First-principles data

CsCl-type CuZr
functional: DFT-LDA
mean density of states in a window of roughly ±0.2 eV centred on EF: 1.279 states/eV per atom
⟨vF⟩: 3.242 10⁵ m/s

AuBiAsBr (R3m, #160), +0.8% axial strain in the [1-100] direction
functional: PBE+D3(BJ)
mean density of states in a window of roughly ±0.2 eV centred on EF: 0.133 states/eV per atom
E(ε) − E(0): 0.241 meV atom⁻¹
uniaxial stress (+ tensile, − compressive): 0.316 GPa

NbVGa6 (C2/m)
functional: DFT-LDA
mean density of states in a window of roughly ±0.2 eV centred on EF: 0.221 states/eV per atom

LaLiOS (P4/nmm, #129)
functional: HSE06 hybrid DFT
computed band gap: 4.18 eV

B2NP (Amm2), at 2 GPa
functional: PET-OMat-S+D3(BJ) (machine-learned potential)
cell volume per atom: 11.5 A^3/atom

Y2Sc2GaN5 (R3m)
functional: DFT-LDA
remark: doubtful: it includes the strain energy of another functional's geometry
formation energy: -1.82 eV per atom

InTe (P63/mmc)
functional: RPBE
mean density of states in a window of roughly ±0.2 eV centred on EF: 0.319 states/eV per atom
⟨vF⟩: 8.249 10⁵ m/s

cubic SrTiO3 (Pm-3m), +3% uniaxial strain along [001], other dimensions held
functional: GGA-PBE
E(ε) − E(0): 9.228 meV atom⁻¹
uniaxial stress (+ tensile, − compressive): 8.056 GPa

ordered W₀.₇₅Mo₀.₂₅Te₂ (Pmm2, #25), +3% biaxial strain parallel to (010)
functional: GGA-PBE
CBM effective mass: 0.58 m0

ordered Ge₀.₇₅Si₀.₂₅O₂ (C2/m, #12)
functional: r2SCAN meta-GGA
cell volume per atom: 8.9 A^3/atom

CdHg₂Te₃ (C2, #5), -0.75% axial strain in the [100] direction
functional: GGA-PBEsol
hole effective mass mh* harmonically averaged over directions: 0.515 m0
E(ε) − E(0): 0.204 meV atom⁻¹
uniaxial stress (+ tensile, − compressive): -0.296 GPa

marcasite iron ditelluride (Pnnm, #58)
functional: DFT-LDA
cell volume per atom: 19.7 A^3/atom
experiment: volume 21.44 Å³/atom (diffraction)

ordered In₀.₅Ga₀.₅P₀.₂₅As₀.₇₅ (Cm, #8)
functional: GGA-PBEsol
computed band gap: 0.00 eV

ScCdInO4 (R3m), at 7.5 GPa
functional: GGA-PBEsol
hole effective mass mh* harmonically averaged over directions: 1.977 m0

HgSiSb₂ (R3m, #160), pressure: 3 GPa
functional: DFT-LDA
cell volume per atom: 28.5 A^3/atom

Cd2SeTe (R3m), -3.6% biaxial strain in the (0001) plane
functional: SevenNet-0 (machine-learned potential)
E(ε) − E(0): 14.21 meV atom⁻¹
mean in-plane stress σ∥ (positive = tensile): -2.026 GPa

SnSi₅Ge₆ (C2, #5), +1% axial strain in the [010] direction
functional: GGA-PBE
cell volume per atom: 23.4 A^3/atom

MgZnO2 (P3m1), +1.5% biaxial strain in the (0001) plane
functional: DFT-LDA
CBM effective mass: 0.26 m0

HfV₂N₃ (P-3m1, #164)
functional: GGA-PBE
mean density of states in a window of roughly ±0.2 eV centred on EF: 0.706 states/eV per atom

ordered Sn₀.₁₂₅Si₀.₈₇₅ (Pm, #6)
functional: DFT-LDA
remark: doubtful: the gap is so narrow that the bands may be crossed or inverted
computed lowest direct bandgap: 0.167 eV

V₆PtSi (Pm-3, #200)
functional: PET-OMat-S (machine-learned potential)
Hill-averaged shear modulus GH: 90.78 GPa
Hill-averaged Young's modulus: 235.6 GPa
elastic stiffness coefficient c11: 371.9 GPa
elastic stiffness coefficient c12: 105.2 GPa
elastic stiffness coefficient c44: 69.85 GPa
Voigt-Reuss-Hill Poisson ratio ν_VRH: 0.298

ordered Ge₀.₅Si₀.₅O₂ (I4₁md, #109), +1% biaxial strain parallel to (001)
functional: CHGNet 0.3.0 (machine-learned potential)
E(ε) − E(0): 1.958 meV atom⁻¹
mean in-plane stress σ∥ (positive = tensile): 3.466 GPa

Sc3InAl2N6 (P4mm)
functional: AM05
computed lowest direct bandgap: 0.351 eV

TiTa₂W₂Cr (C2/m, #12), +2.4% axial strain in the [100] direction
functional: r²SCAN+rVV10
mean density of states in a window of roughly ±0.2 eV centred on EF: 0.397 states/eV per atom